First-principles data

| Crystal | Space group | System | Theory | Result | observed |
|---|---|---|---|---|---|
| Ga5InP5As | Cm | - | HSE06 | computed largest Eg near the Fermi energy 1.214 eV; computed gap between the highest occupied and lowest unoccupied levels 1.214 eV | - |
| MgBaS2O8 | R-3 | vanadium atom occupying a sulfur lattice site, 25% V | DD-r2SCANH | computed largest Eg near the Fermi energy 3.680 eV; computed gap between the highest occupied and lowest unoccupied levels 1.357 eV; total magnetic moment per cell 1 Bohr magnetons; max. atomic spin moment ms 0.400 Bohr magnetons | - |
| Sn3HfS2Se6 | Pm | tellurium atom occupying a sulfur lattice site (next to 3 Sn), 1 in 8 | HSE06+D3(BJ) | computed largest Eg near the Fermi energy 0.378 eV; computed gap between the highest occupied and lowest unoccupied levels 0.378 eV | - |
| MoWS2Se2 | Pmn21 | tantalum atom occupying a tungsten lattice site, 1 in 4 | HSE06 | computed largest Eg near the Fermi energy 0.726 eV; computed gap between the highest occupied and lowest unoccupied levels 0.000 eV | MoWS2Se2 (alloy, P63/mmc): optical gap = 1.74 eV (nanostructure, UV-Vis absorbance) |